When Cl$_4$Cs$_2$F$_2$Se (No. 139) is calculated with PET-MAD-S 1.6 (machine-learned potential), the mean atomic volume is 28.7 Å3/atom.
When CuHg$_5$ (No. 123) is calculated with optB88-vdW, the mean atomic volume is 23.5 Å3/atom.
When aluminum arsenide ((111)-plane biaxial strain: +1%) is calculated with r2SCAN meta-GGA, the mean atomic volume is 23.2 Å3/atom. When unstrained AlAs (F-43m) is measured, the volume is 22.67 Å³/atom (diffraction).
We ran TM on cubic MgO$_4$Ti$_2$ ((110)-plane biaxial strain: +1%) and found that its mean atomic volume is 11.0 Å3/atom.
When chalcopyrite copper gallium diselenide (No. 122) (under uniaxial strain of +1.6% in the [100] direction) is calculated with DFT-LDA, the mean atomic volume is 21.2 Å3/atom. In experiments on unstrained CuGaSe2 (I-42d), the volume is 21.76 Å³/atom (293 K, diffraction).
When ordered AuPSe$_{1.5}$S$_{0.5}$ (No. 1) is calculated with r2SCAN+D3(BJ), the mean atomic volume is 23.1 Å3/atom.
When AlGaSe5 (I-4) is calculated with MACE-MPA-0 (machine-learned potential), the mean atomic volume is 26.0 Å3/atom.
We ran r2SCAN meta-GGA on ordered Ga$_2$Te$_{1.5}$Se$_{1.5}$ (No. 1) and found that its mean atomic volume is 28.9 Å3/atom.